Simulation summary

Mg2SeTe (space group R-3m) (-0.5% uniaxial strain along [1-100]) was studied in PET-OMat-S (machine-learned potential) (remark: without LO-TO splitting), where its highest Γ-point phonon frequency equals 296 cm⁻¹.
Within vdW-DF2, ZnSnSe$_2$ (space group R3m) (remark: without LO-TO splitting) is found to have a highest Γ-point phonon frequency of 208 cm⁻¹.
Within MACE-MPA-0 (machine-learned potential), Sn$_4$Cr (space group Im-3m) (remark: without LO-TO splitting) is found to have a highest Γ-point phonon frequency of 220 cm⁻¹.
delafossite CoPdO$_2$ (space group R-3m) (uniaxial strain ∥ [0001]: +0.5%) was studied in DFT-PBEsol (remark: without LO-TO splitting), where its highest Γ-point phonon frequency equals 678 cm⁻¹. Experimentally, unstrained CoPdO2 (delafossite, R-3m) has a highest zone-centre phonon of 730 cm⁻¹ (single crystal).
zinc-blende CdSe (-2% equibiaxial strain in (110)) was studied in DFT-r2SCAN (remark: without LO-TO splitting), where its highest Γ-point phonon frequency equals 169 cm⁻¹. Experimentally, unstrained CdSe (zincblende, F-43m) has a zone-centre TO phonon of 169 cm⁻¹ (300 K).
omega-Nb (uniaxial strain ∥ [1-100]: +1.5%) was studied in GFN1-xTB (tight binding) (remark: without LO-TO splitting), where its highest Γ-point phonon frequency equals 143 cm⁻¹.
Within DFT-HSE06, VBaO$_2$ (space group R-3m) (remark: not the ground state; without LO-TO splitting) is found to have a highest Γ-point phonon frequency of 439 cm⁻¹.
MgPtSn (space group F-43m) was studied in DFT-PBEsol (remark: without LO-TO splitting), where its highest Γ-point phonon frequency equals 242 cm⁻¹.
TiNaKF$_6$ (space group P312) (+3% biaxial (10-10) strain at constant perpendicular cell length) was studied in DFT-PBEsol (remark: without LO-TO splitting), where its highest Γ-point phonon frequency equals 575 cm⁻¹.
Within DFT-PBEsol, GaCuRhMg (space group Pmmm) (remark: without LO-TO splitting) is found to have a highest Γ-point phonon frequency of 331 cm⁻¹.
Within DFT-r2SCAN, cubic TiC (uniaxial strain ∥ [001]: +0.75%) (remark: without LO-TO splitting) is found to have a highest Γ-point phonon frequency of 511 cm⁻¹.
Within DFT-r2SCAN, GaAuAg$_2$F$_6$ (space group C2/m) (remark: without LO-TO splitting) is found to have a highest Γ-point phonon frequency of 557 cm⁻¹.
Within r²SCAN+D3(BJ), Hf$_4$N$_4$At$_3$Br (space group Fmm2) (remark: without LO-TO splitting) is found to have a highest Γ-point phonon frequency of 782 cm⁻¹.
EuMn2P2 (space group P-3m1) was studied in PET-OMat-S (machine-learned potential) (remark: without LO-TO splitting), where its highest Γ-point phonon frequency equals 365 cm⁻¹.
GaAl4NAs4 (space group Imm2) (at 6 GPa) was studied in GFN1-xTB (tight binding) (remark: without LO-TO splitting), where its highest Γ-point phonon frequency equals 582 cm⁻¹.
Within DFT-HSE06, NiTi$_2$ (space group I4/mmm) (+1.2% equibiaxial strain in (001)) (remark: without LO-TO splitting) is found to have a highest Γ-point phonon frequency of 333 cm⁻¹.
Within DFT-HSE06, FeCa$_4$ (space group Pm-3m) (remark: without LO-TO splitting) is found to have a highest Γ-point phonon frequency of 223 cm⁻¹.
SrCO3 (space group R3m) (+2% uniaxial strain along [1-100]) was studied in BEEF-vdW (remark: without LO-TO splitting), where its highest Γ-point phonon frequency equals 1394 cm⁻¹. Measurements on unstrained SrCO3 (Pnma) find a highest zone-centre phonon of 1546 cm⁻¹ (298 K, Raman spectroscopy).
Sn2Pb2SSe3 (space group R3m) was studied in MACE-MPA-0 (machine-learned potential) (remark: without LO-TO splitting), where its highest Γ-point phonon frequency equals 211 cm⁻¹.
Within DFT-r2SCAN, B3As2Sb (space group P3m1) (-0.75% biaxial strain in the (10-10) plane) (remark: without LO-TO splitting) is found to have a highest Γ-point phonon frequency of 711 cm⁻¹.
Cd$_2$PbS$_2$Se (space group Cmc2$_1$) was studied in DFT-HSE06 (remark: without LO-TO splitting), where its highest Γ-point phonon frequency equals 286 cm⁻¹.
Within PET-OMAD-S (machine-learned potential), Cu$_5$Ru (space group R32) (remark: without LO-TO splitting) is found to have a highest Γ-point phonon frequency of 260 cm⁻¹.
Within SevenNet-0 (machine-learned potential), W (space group P6/mmm) (remark: without LO-TO splitting) is found to have a highest Γ-point phonon frequency of 128 cm⁻¹.
Within r²SCAN+D3(BJ)-ATM, ilmenite-type ZnTiO3 (space group R-3) (-1.2% biaxial strain in the (0001) plane) (remark: without LO-TO splitting) is found to have a highest Γ-point phonon frequency of 725 cm⁻¹.